Calculated properties

zinc telluride (ZnTe) by RPBE => cell volume per atom 31 Å3/atom; vs experiment: volume 28.22 Å³/atom (diffraction)
cubic perovskite rubidium calcium trifluoride by rVV10 => lattice parameter along the a axis 4.466 Å; vs experiment: a = 4.455 Å (cubic perovskite)
Ti₂Ga (space group P6₃/mmc) by GGA-PBE => lattice parameter along the a axis 4.530 Å, lattice constant c 5.470 Å; vs experiment: a = 4.514 Å (B8_2 (Ni2In type))
1T-nickel ditelluride (space group P-3m1) by BLYP => ΔE_f -0.1 eV/atom; vs experiment: formation enthalpy -21 kcal/mol (298 K)
hexagonal La2O3 (space group P-3m1) by BEEF-vdW => cell volume per atom 17 Å3/atom; vs experiment: La2O3 (Ia-3): volume 18.62 Å³/atom (diffraction)
β-lithium metagallate by r²SCAN => cell volume per atom 11 Å3/atom; vs experiment: volume 10.75 Å³/atom (diffraction)
empressite (AgTe) by r2SCAN+D4 => cell volume per atom 26 Å3/atom; vs experiment: volume 25.74 Å³/atom (diffraction)
NaVSi₂O₆ (space group C2/c) by GGA-PBEsol => ΔE_f -2.6 eV/atom